- Li3CaMnN3 (lithium calcium manganese nitride) [#148]: r2SCAN+rVV10 site magnetic moment (max.) 1.61 μ_B, μ_0M_s 0.00 T, energetic preference for ferromagnetism over the lowest-lying alternative ordering -95.1 meV per magnetic atom
- Na2Mo6O17 (sodium molybdenum oxide) [#71]: DFT-r2SCAN (remark: the magnetic order is undecided) site magnetic moment (max.) 0.14 μ_B, μ_0M_s 0.02 T, unsigned degree of spin polarisation at E_F 15 %
- Li3Ni2NbO6 (lithium nickel niobium oxide) [#12]: r2SCAN+U site magnetic moment (max.) 1.69 μ_B, μ_0M_s 0.00 T, energetic preference for ferromagnetism over the lowest-lying alternative ordering -5 meV per magnetic atom
- MoTcCl7 (molybdenum technetium chloride) [#12]: r2SCAN+U site magnetic moment (max.) 2.15 μ_B, μ_0M_s 0.00 T
- Mo7MnC4 [P1]: DFT-r2SCAN site magnetic moment (max.) 2.98 μ_B, μ_0M_s 0.00 T, unsigned degree of spin polarisation at E_F 0.0 %, energetic preference for ferromagnetism over the lowest-lying alternative ordering -15 meV per magnetic atom
- V2O(PO4) [#70]: DFT-PBE site magnetic moment (max.) 1.71 μ_B, μ_0M_s 0.00 T, unsigned degree of spin polarisation at E_F 0.0 %, energetic preference for ferromagnetism over the lowest-lying alternative ordering -37 meV per magnetic atom; vs expt.: V2O(PO4) (C2/c): ordered moment = 1.4 μB (single crystal, for V, 4 K, single-crystal neutron diffraction); VP0.5O2.5 (alloy, C2/c): saturation moment per atom = 0.0775 μB (2 K, magnetisation)
- CsNaCoI4 [Pnma]: r2SCAN+rVV10 site magnetic moment (max.) 2.45 μ_B, μ_0M_s 0.00 T, energetic preference for ferromagnetism over the lowest-lying alternative ordering -1 meV per magnetic atom
- MgV2H6 (magnesium vanadium hydride) [#139]: DFT-r2SCAN site magnetic moment (max.) 1.38 μ_B, μ_0M_s 0.00 T, unsigned degree of spin polarisation at E_F 0.0 %, energetic preference for ferromagnetism over the lowest-lying alternative ordering -193 meV per magnetic atom
- CrTa3Se6 (chromium tantalum selenide) [#182]: DFT-PBE site magnetic moment (max.) 2.91 μ_B, μ_0M_s 0.18 T, unsigned degree of spin polarisation at E_F 85 %, energetic preference for ferromagnetism over the lowest-lying alternative ordering 26 meV per magnetic atom
- tantalum ditelluride (TaTe2) [#166]: r2SCAN+rVV10 site magnetic moment (max.) 0.43 μ_B, μ_0M_s 0.10 T, unsigned degree of spin polarisation at E_F 15 %, energetic preference for ferromagnetism over the lowest-lying alternative ordering 1 meV per magnetic atom
- iron tetrafluoride (FeF4) [#43]: r2SCAN+U+rVV10 site magnetic moment (max.) 3.18 μ_B, μ_0M_s 0.00 T, energetic preference for ferromagnetism over the lowest-lying alternative ordering -13 meV per magnetic atom
- Ni2TiRuO6 (nickel titanium ruthenium oxide) [#146]: DFT-r2SCAN site magnetic moment (max.) 1.52 μ_B, μ_0M_s 0.23 T, unsigned degree of spin polarisation at E_F 100 %